Calculated properties

1. Y4Pt4GaSn (space group P4/m): GGA-PBEsol volume 21 Å³ per atom
2. MgNi2 (space group Pnma): PET-OMat-S (machine-learned potential) formation energy -0.1 eV per atom [observed: MgNi2 (P63/mmc): formation enthalpy = -53.09 kJ/mol (calorimetry)]
3. BaCa3Ge4O12 (space group Pm): AM05 calculated smallest direct gap 1.501 eV
4. Hg3Zn5S6Se2 (space group P3m1): Stillinger-Weber (force field) bulk modulus 80 GPa
5. CuNCO (space group P21/m): G0W0+BSE binding energy of the lowest direct exciton 1.311 eV, energy of the lowest bright exciton 4.225 eV, refractive index at 589 nm with excitons 1.939
6. GeMoF6 (space group R-3): GGA-PBEsol calculated band gap 0.0 eV
7. La2VNiO6 (space group R-3), under biaxial strain of -1% in the (0001) plane: HSE (remark: not the ground state) calculated band gap 2.7 eV
8. Cs4NaLiB2P4 (space group Cm): DD-RSH-CAM calculated smallest direct gap 3.199 eV, median energy of the optical transitions 5.806 eV
9. CuAu-I ordered InGaAs2 (space group P-4m2): DFT-LDA volume 25 Å³ per atom
10. VSn2S4Se2 (space group Cm), spins ferromagnetic: GAM net magnetic moment 0.1 μB per atom
11. ScAgSe2 (space group R-3m): r²SCAN formation energy -1.3 eV per atom
12. Ba2ZnSn (space group Imm2): HSE mean Fermi velocity 2.635 10⁵ m/s
13. carbonyl sulfide (COS) (space group R3m): GW (G₀W₀@HSE06) calculated band gap 9.1 eV
14. Ga5B3N7As (space group P3m1): rev-vdW-DF2 density of states within about 0.4 eV of the Fermi level 0.098 states/eV per atom
15. V11Mo (space group Immm): HSE calculated band gap 0.0 eV
16. Mn2Fe5Co (space group P4mm): MACE-MPA-0 (machine-learned potential) lowest optical phonon at the zone centre (negative if imaginary) 102.4 cm⁻¹